Compound & Symmetry & Functional & Volume [Å³ per atom] & experiment \\
\hline
K₂Ni₉In₇Sb₄ & #166 & r2SCAN+rVV10 & 19.9 & - \\
AgCu₂TaTe₂Se₂ & #35 & r²SCAN & 26.7 & - \\
HfPo₂ & #71 & r2SCAN+D4 & 29.3 & - \\
K4Ti9Sb6Te6 & R-3m & r2SCAN+rVV10 & 27.0 & - \\
Cr3B5 & P-62m & r²SCAN & 7.7 & - \\
MnAu3Sn4 & P3m1 & r²SCAN & 23.2 & - \\
HgZnGa3As3Se2 & C2 & r2SCAN+rVV10 & 23.6 & - \\
PbMgGa₂O₄(OH)₄ & #2 & HSE06+D3 & 8.9 & - \\
Zr₅Ge₃Te & #15 & r²SCAN & 20.3 & - \\
Ti3Tl2B4 & R-3m & r²SCAN & 12.9 & - \\
Ba₂LaIn₄B₄N₄ & #187 & r²SCAN & 21.1 & - \\
ZrTeO5 & P21/c & r²SCAN & 12.2 & - \\
Ta3Re2 & I4/mmm & r²SCAN & 16.5 & - \\
ordered In₀.₂₅Ga₀.₇₅Te & #6 & r2SCAN+rVV10 & 31.9 & - \\
Sr₂Cu₂CoO₂S₂ & #139 & r²SCAN & 15.7 & volume 15.68 Å³/atom (diffraction) \\
Sr₃Ru₈O₁₆ & #2 & r²SCAN & 13.5 & - \\
KBa₃Cu₃P₃ & #160 & r2SCAN+rVV10 & 27.0 & - \\
Sr2CrWO6 & C2/m & HSE06 & 12.0 & - \\
Mg₄In₄SnTe₁₂ & #5 & r2SCAN+rVV10 & 35.3 & - \\
RbPtSb & #198 & r²SCAN & 30.9 & - \\
Sc₂Zr₃H₄S₂ & #139 & r²SCAN & 13.9 & - \\
hexagonal Bi2Ge2Te5 & P-3m1 & r2SCAN+rVV10 & 31.1 & - \\
Sc₂MgSb₂Te & #71 & r²SCAN & 26.1 & - \\
Cs4Cd6S9 & P1 & r²SCAN & 30.0 & - \\
Rb₂CuP & #62 & r²SCAN & 32.1 & - \\
ZrGe₇O₁₆ & #82 & HSE06 & 18.0 & - \\
Na2Mn13Ge3 & I4/mmm & r²SCAN & 17.1 & - \\
PbCe2ThGe4O16 & P1 & r²SCAN & 12.1 & - \\
Sr₂₄MnNbW₆N₃₂ & #1 & r2SCANh & 18.5 & - \\
CsScPt₃ & #164 & r2SCAN+rVV10 & 31.3 & - \\
vacancy-ordered double perovskite cesium hexachlorohafnate & - & HSE06+D3 & 30.2 & - \\
CoCu₁₀Si & #139 & r²SCAN & 11.5 & - \\